DFT results

With r2SCAN+rVV10, we obtain for IRb (Cmcm) a modulus of rigidity of 6 GPa and a modulus of elasticity of 15 GPa. Experimentally, IRb (Fm-3m) has a shear modulus of 5.03 GPa. Experimentally, IRb (NaCl structure, Fm-3m) has a Young's modulus of 13.04 GPa (polycrystal, 298 K, Voigt-Reuss-Hill average of single-crystal constants, from single-crystal elastic constants).

Calculations on NaW3C2N2 (P-3m1) with r2SCAN yield a mass density of 12.18 g/cc, an energy relative to competing phases of 209 meV atom⁻¹, an atomization energy per atom of 6.40 eV atom⁻¹ and an electronic DOS g(E_F) of 0.46 per eV per atom.

Calculations on Al3HgLiO12Si3 (P-1) with r2SCAN yield a net spin moment of 0.00 μ_B/atom.

Calculations on the (100) face of Cr2NiO7 (P21) (on: cation) with r2SCAN+U yield an adsorption energy E_ads of H2O on a surface metal or metalloid cation of -1.02 eV and a cation-site adsorption energy of H2O relative to that of NH3 of 0.41 eV.